First-principles data

Ca2BrCl3 (P21, #4); r2SCAN+rVV10; mean atomic volume: 26.2 A^3/atom
LaGaTeO6 (P312); HSE06; mean atomic volume: 13.3 A^3/atom
(H3O)NO3 (R3); r2SCAN+D3; mean atomic volume: 9.0 A^3/atom [experiment: (H3O)NO3 (Pna21): volume 9.20 Å³/atom (diffraction)]
Na3VO4 (Pmn21); r2SCAN+rVV10; mean atomic volume: 14.5 A^3/atom
BaAuPbSn (Cmcm); PBEsol; mean atomic volume: 29.6 A^3/atom
double perovskite Ba2CdTeO6; r²SCAN; mean atomic volume: 14.7 A^3/atom
B2P2O7F2 (P21212, #18); r²SCAN; mean atomic volume: 13.1 A^3/atom
HfSe2 (R-3m); HSE06+D3; mean atomic volume: 24.4 A^3/atom
Mg2PdB2 (P63/mmc, #194); r²SCAN; mean atomic volume: 12.3 A^3/atom
tetragonal TlInTe2 (I4/mcm); r2SCAN+rVV10; mean atomic volume: 32.8 A^3/atom [experiment: volume 32.28 Å³/atom (diffraction)]
Sr2Pd4P3 (I-4m2, #119); r²SCAN; mean atomic volume: 19.0 A^3/atom
K2PdBr3F (Amm2, #38); r²SCAN; mean atomic volume: 28.3 A^3/atom
PSeCl9 (Ima2, #46); r2SCAN+D4; mean atomic volume: 26.4 A^3/atom
LuBeF5 (C2/c, #15); r²SCAN; mean atomic volume: 14.7 A^3/atom
ZrTe2 (P63mc, #186); r2SCAN+D4; mean atomic volume: 32.2 A^3/atom
spinel Y2CdS4 (Fd-3m, #227); r²SCAN; mean atomic volume: 25.4 A^3/atom